VIr₃ intermetallic in P6₃/mmc, No. 194 / mBEEF / volume: 13.3 Å³ per atom [measured: VIr3 (Pm-3m): volume 13.85 Å³/atom (diffraction)]
PdBr₄ (palladium bromide) in I4₁md, No. 109 / MS-B86bl (remark: doubtful: it relaxed to a cell whose proportions differ from the given one's by over 8%) / volume: 30.1 Å³ per atom
strontium peroxide in Cmcm, No. 63, -1% uniaxial strain along [100] / DFT-PBEsol / volume: 17.1 Å³ per atom [measured: unstrained SrO2 (I4/mmm): volume 13.76 Å³/atom (diffraction)]
MgZn₂O₃ (magnesium zinc oxide) in P3m1, No. 156, +2% biaxial strain in the (0001) plane / rigid-ion Morse (force field) / volume: 12.1 Å³ per atom
BaMn2Pb2 in Fmmm / DFT-PBEsol / volume: 26.8 Å³ per atom
ZnMg2 in I4/mcm / PET-OMat-S (machine-learned potential) / volume: 19.9 Å³ per atom
BaSrAg2Ga6 in Amm2 / r2SCAN+D4 / volume: 21.8 Å³ per atom
Y₃Ru₂Au intermetallic in P4/mmm, No. 123, +3% uniaxial strain along [100] / DFT (r2SCAN) / volume: 20.9 Å³ per atom
K₃Zn₂F₇ (potassium zinc fluoride) in I4/mmm, No. 139, +1.6% biaxial strain in the (100) plane / DFT (r2SCAN) / volume: 14.7 Å³ per atom [measured: unstrained K3Zn2F7 (I4/mmm): volume 14.60 Å³/atom (diffraction)]
LiTaO3 in Pm-3m / BLYP / volume: 12.7 Å³ per atom [measured: LiTaO3 (R3c): volume 10.56 Å³/atom (diffraction)]
Ba₃SrCa₂S₆ (barium strontium calcium sulfide) in Cm, No. 8 / PET-OMat-S (machine-learned potential) / volume: 29.1 Å³ per atom
In₃CrNi₂O₆ (indium chromium nickel oxide) in C2/m, No. 12 / hybrid DFT (HSE06) / volume: 12.3 Å³ per atom